| Crystal | Space group | Case | Method | Remark | Result | lab value |
|---|---|---|---|---|---|---|
| orthorhombic ruthenium diboride | - | +0.75% shear strain between [001] and [100] | PET-OMat-S (machine-learned potential) | - | total energy per atom referenced to zero strain 0.230 meV atom⁻¹; shearing stress (τ) 0.955 GPa | - |
| SrN₃Br | No. 11 | on the lattice of SrN3Cl | r2SCAN | - | calculated electronic band gap 4.25 eV | - |
| Mg₄SnSe₂Te₃ | No. 160 | -1% biaxial strain in the (0001) plane | PET-OMat-S (machine-learned potential) | - | wavenumber of the lowest-lying optical phonon at the Brillouin zone centre (negative if imaginary) 45.08 cm-1 | - |
| alpha-vanadium(V) oxide | - | +1% biaxial strain in the (001) plane | HSE06 | - | calculated electronic band gap 3.27 eV | unstrained V2O5 (Pmmn): band gap = 2.17 eV |
| rock-salt strontium sulfide | No. 225 | +1.6% uniaxial strain along [111] | HSE06 | - | calculated smallest direct gap 3.966 eV | unstrained SrS (NaCl structure, Fm-3m): smallest direct gap = 4.83 eV (2 K, at X) |
| copper(III) fluoride (CuF₃) | No. 12 | -2.4% biaxial strain in the (001) plane, other dimensions held | r2SCAN+rVV10 | - | maximum spin magnetic moment on a single atom 1.206 μB; total energy per atom referenced to zero strain 7.217 meV atom⁻¹; average of the two in-plane principal stresses (tension taken as positive) -4.255 GPa | - |
| Zn3CdIn2P2N8 | P1 | - | r2SCAN | - | calculated smallest direct gap 1.427 eV | - |
| SrMgPtGe₂ | No. 119 | +1.5% biaxial strain in the (001) plane | BEEF-vdW | - | average volume per atom 21.7 Å^3/atom | - |
| YNiCuSi₂ | No. 119 | - | PBEsol | - | density of states within about 0.2 eV of the Fermi energy 0.384 states/eV per atom; direction-averaged Drude plasma frequency 5.440 eV; ħω_p,ab 4.910 eV; ħω_p,c 6.370 eV; directionally averaged resistivity–mean free path product 11.34 10⁻¹⁶ Ω m²; in-plane ρ0 × λ (⊥ c) 13.84 10⁻¹⁶ Ω m² | - |
| Cs3KH4O4 | P1 | - | LDA | doubtful: it includes the strain energy of another functional's geometry | energy relative to the composition-weighted average of KHO and CsHO in their Cmc21 forms 18.11 meV atom⁻¹ | - |
| 3R-tungsten diselenide | - | - | rVV10 | - | average volume per atom 21.4 Å^3/atom | WSe2 (P63/mmc): volume = 20.26 Å³/atom (diffraction) |
| ordered W₀.₅Mo₀.₅Pt | No. 123 | - | LDA (VWN) | - | density of states within about 0.2 eV of the Fermi energy 0.835 states/eV per atom; ⟨vF⟩ 3.189 10⁵ m/s | - |